DFT results

* FeHgPt2 (space group #123), same cell size and shape as FePt2Zn: SOGGA net spin moment 0.84 μ_B/atom
* CMn3Zn (space group #221): mBEEF net spin moment 2.01 μ_B/atom; vs measured: saturation moment per atom 0.948 μB (perovskite, printed per Mn atom)
* AlCdCrF6 (space group #149), same cell size and shape as CrCdInF6: DFT-PBEsol net spin moment 0.33 μ_B/atom
* PtS3Se5V3 (space group #156), same cell size and shape as Sn3PtS3Se5: DFT-HSE06 net spin moment 0.29 μ_B/atom
* NaNdSe2 (space group #166): PBEsol+U net spin moment 0.75 μ_B/atom
* Fe4PdTi (space group #216): MS1 (remark: doubtful) net spin moment 1.41 μ_B/atom
* D03 Fe3Ge, biaxially strained by +3% in the (110) plane: DFT-r2SCAN net spin moment 1.87 μ_B/atom; vs measured: unstrained Fe3Ge (Fm-3m): saturation moment per atom 1.323 μB (saturation magnetisation)
* AsCaMn2N (space group #63): optB88-vdW net spin moment 0.00 μ_B/atom
* Mn2MoO6 (space group #162): PBEsol+SOC (remark: doubtful) net spin moment 0.46 μ_B/atom
* AlF6Ni (space group #148): DFT-HSE06 net spin moment 0.38 μ_B/atom
* FeInRh2 (space group #123), external pressure of 12 GPa: DFT-r2SCAN net spin moment 1.14 μ_B/atom
* MnO (space group #36): DFT-r2SCAN net spin moment 0.00 μ_B/atom
* Fe2NiPt5 (space group #139), biaxially strained by -3.6% in the (001) plane: r2SCAN+rVV10 net spin moment 1.19 μ_B/atom
* CdMn2ZrO6 (space group R3): DFT-HSE06 net spin moment 0.80 μ_B/atom
* FeRhCoSi (space group F-43m), +2% uniaxial strain along [001], other dimensions held: DFT (LDA) net spin moment 1.14 μ_B/atom
* 3R-CuFeO2: DFT-HSE06 net spin moment 1.25 μ_B/atom; vs measured: saturation moment per atom 1.25 μB (delafossite, rhombohedral, powder, in a saturating field, 8 K, pulsed-field magnetization)
* FeGe2MnY (space group #119): DFT-r2SCAN net spin moment 1.19 μ_B/atom
* Al3Fe4 (space group #139), under uniaxial strain of +3% in the [001] direction: v2-sregTM net spin moment 1.25 μ_B/atom
* CaO2V (space group #166): DFT-PBEsol (remark: not the ground state) net spin moment 0.65 μ_B/atom
* C6Mn2N6Ru (space group #162): DFT-HSE06 (remark: not the ground state) net spin moment 0.67 μ_B/atom
* Fe2In3 (space group P-3m1): DFT-r2SCAN net spin moment 0.97 μ_B/atom
* ScZrCoZn (space group P4mm): WC net spin moment 0.16 μ_B/atom
* CdHgO4V (space group #8): optB88-vdW net spin moment 0.14 μ_B/atom
* Cu4LuO8Sc (space group #82): DFT-PBEsol net spin moment 0.12 μ_B/atom
* Na2MnSnSe4 (space group I-4): HSE12 net spin moment 0.00 μ_B/atom
* GaMn3N (space group #221): BEEF-vdW net spin moment 0.64 μ_B/atom
* Mn3Ti2Y (space group #123): PBEsol+SOC (remark: doubtful) net spin moment 0.98 μ_B/atom
* As2CaNiV (space group #119), same cell size and shape as SrVNiAs2: DFT-HSE06 net spin moment 0.23 μ_B/atom
* AgMnO2 (space group #12): DFT (LDA) (remark: not the ground state) net spin moment 0.98 μ_B/atom
* F6MoNaTl2 (space group #225), biaxially strained by +2% in the (111) plane: DFT-HSE06 net spin moment 0.30 μ_B/atom
* FeMnSnV (space group #216), same cell size and shape as TaMnFeSn: r2SCAN+SOC (remark: doubtful) net spin moment 1.01 μ_B/atom
* Ir2Ni (space group #164), uniaxially strained by +2% along [11-20], zero transverse strain: HISS net spin moment 0.35 μ_B/atom